| Compound | Space group | experimental value | Functional | Result |
|---|---|---|---|---|
| Mn₂Au | I4/mmm, #139 | - | r2SCAN | rms displacement at 298 K (Mn, c) 0.074 Å; rms displacement at 298 K (Mn, perpendicular to c) 0.086 Å; rms displacement at 298 K (Au, c) 0.074 Å; rms displacement at 298 K (Au, perpendicular to c) 0.087 Å |
| 1T-lithium titanium disulfide | - | volume 16.03 Å³/atom (diffraction) | r2SCAN | volume 16.1 Å³/atom |